Calculated properties

copper magnesium indium selenide CuMg2InSe4 in I-42m, No. 121
functional: HSE06
theoretical minimum direct band gap: 1.86 eV
theoretical E_g (with SOC): 1.79 eV

Ag3SbSe4 in I-42m, No. 121
functional: HSE06
theoretical minimum direct band gap: 0.51 eV

KGeP in P63mc
functional: HSE06
theoretical minimum direct band gap: 1.64 eV
theoretical E_g (with SOC): 1.36 eV

AgInTeSe in Cc, No. 9
functional: HSE06
theoretical minimum direct band gap: 0.92 eV
theoretical E_g (with SOC): 0.78 eV

yttrium indium sulfide YInS3 in Cmc2_1, No. 36
functional: HSE06+D3
theoretical minimum direct band gap: 2.83 eV
theoretical E_g (with SOC): 2.82 eV
mass density: 4.02 g/cm^3
energy above the lowest-energy combination of other phases: 82 meV/atom

Ba4CaZnSi8B4O28 in Cm, No. 8
functional: PBE0
theoretical minimum direct band gap: 7.21 eV
mass density: 3.77 g/cm^3
energy above the lowest-energy combination of other phases: 8 meV/atom

tetragonal Sr2ZnMoO6
functional: HSE06
theoretical minimum direct band gap: 3.91 eV
theoretical E_g (with SOC): 3.78 eV
mass density: 5.80 g/cm^3
energy above the lowest-energy combination of other phases: 26 meV/atom
experiment: band gap = 2.7 eV (powder, diffuse reflectance)

wolframite-type ScNbO4
functional: HSE06
theoretical minimum direct band gap: 5.16 eV
theoretical E_g (with SOC): 5.13 eV
experiment: band gap = 4.8 eV (monoclinic wolframite-type, powder, UV-vis diffuse reflectance), optical gap = 4.8 eV (from a fit with excitons, not a Tauc plot, at room temperature, by diffuse reflectance, on a powder)

SrCaCrNbO6 in Pc
functional: HSE06
theoretical minimum direct band gap: 3.93 eV
theoretical E_g (with SOC): 3.90 eV

bismuth indium telluride BiInTe in Pnma, No. 62
functional: HSE06
theoretical minimum direct band gap: 1.07 eV
theoretical E_g (with SOC): 0.52 eV
mass density: 6.94 g/cm^3
energy above the lowest-energy combination of other phases: -3 meV/atom

Bi4Te5S in C2/m
functional: HSE06
theoretical minimum direct band gap: 0.71 eV

CdInPSe in R3m, No. 160
functional: HSE06
theoretical minimum direct band gap: 1.31 eV
theoretical E_g (with SOC): 1.23 eV

TeSeO4 in Cc, No. 9
functional: HSE06
theoretical minimum direct band gap: 4.25 eV
theoretical E_g (with SOC): 3.99 eV

barium titanium nitride BaTiN2 in P4/nmm, No. 129
functional: HSE06
theoretical minimum direct band gap: 1.99 eV
theoretical E_g (with SOC): 1.74 eV

barium terbium niobium oxide Ba2TbNbO6 in I4/m, No. 87
functional: HSE06
remark: 4f levels left out
theoretical minimum direct band gap: 4.60 eV

AgPtSbS2 in Cmc2_1, No. 36
functional: HSE06
theoretical minimum direct band gap: 1.17 eV
theoretical E_g (with SOC): 0.70 eV